Computed values

We ran PBE+D3(BJ) on an As atom occupying a Te lattice site (As_Te) (site 4 of 4) in triclinic Sb6S2Se3Te4 (P1) (1-in-8 replacement) and found that its unit-cell parameter a is 4.055 angstrom, its lattice constant b is 9.785 angstrom, its lattice parameter c is 10.84 angstrom, its average distance from the dopant site to its 6 nearest neighbors is 2.901 angstrom and its change in cell volume per atom is -2.519 %.
When monoclinic Sc3In2N5 (C2/m) is calculated with DFT (PBEsol), the unit-cell parameter a is 10.65 angstrom, the lattice constant b is 3.222 angstrom and the lattice parameter c is 7.834 angstrom.
When GdPtBi (F-43m) is calculated with DFT (PBE), the unit-cell parameter a is 6.792 angstrom, the calculated density is 11.90 g/cm3, the avg. NN distance r_NN is 2.941 angstrom and the mean Gd–neighbor distance (4 nearest neighbors) is 2.941 angstrom. As measured, it has a = 6.68 Å (single crystal, X-ray diffraction).
We ran DFT (PBEsol) on Ge substituting for Ga (site 5 of 6) in Ga6P5As (Pm) (16.7% Ge) and found that its unit-cell parameter a is 6.705 angstrom, its lattice constant b is 3.926 angstrom, its lattice parameter c is 9.434 angstrom, its average distance from the dopant site to its 4 nearest neighbors is 2.384 angstrom and its change in cell volume per atom is 0.946 %.